RbCaSbCl6 (P312, no. 149); PET-MAD-S 1.6 (machine-learned potential); C44: 6.78 GPa; Voigt-Reuss-Hill Poisson ratio ν_VRH: 0.344; vL (polycrystal): 2.813 km/s; transverse elastic wave velocity in the polycrystal: 1.372 km/s; Debye temperature ΘD from the average sound velocity: 141.3 K
Y6IrO12 (R-3, no. 148), +1.5% uniaxial strain parallel to [0001]; DFT-HSE06; max. atomic spin moment ms: 1.757 μ_B
Hf2ZrWNi2Si6 (Cm, no. 8); DFT-r2SCAN (remark: doubtful: the average over energy may be far from the value at the Fermi level itself, and can even change the other way); density of states within about 0.4 eV of the Fermi energy: 0.517 states/eV per atom
EuAgSeF (P4/nmm, no. 129); SevenNet-0 (machine-learned potential); volume per atom: 20.2 A^3/atom [lab value: volume = 19.89 Å³/atom (293 K, diffraction)]